Benchmark for BaMnSnS4 (Fdd2)

### Band gap
| source | value | notes |
|---|---|---|
| experiment | 1.9 eV | orthorhombic |
| r2SCAN+rVV10 | 2.20 eV | calculated |
| HSE | 3.17 eV | calculated |

### Density
| source | value | notes |
|---|---|---|
| experiment | 3.74 g/cm³ | orthorhombic, directly measured density |
| r2SCAN+rVV10 | 3.85 g/cm³ | calculated |

### Volume
| source | value | notes |
|---|---|---|
| experiment | 26.95 Å³/atom | diffraction |
| r2SCAN+rVV10 | 27.04 Å³/atom | calculated |